Calculated properties

Calculations on stannite-type Cu2ZnSiTe4 (+1.5% uniaxial strain along [110]) with TASK yield a theoretical smallest direct gap of 0.984 eV. When unstrained Cu2ZnSiTe4 (stannite, I-42m) is measured, the band gap is 1.47 eV (300 K, direct).
With DFT-LDA, we obtain for CO2 [C2/c, no. 15] (at 3 GPa) a volume of 11.2 Å³/atom. As measured, CO2 (Pa-3) at ambient pressure has a volume of 14.82 Å³/atom (150 K, diffraction).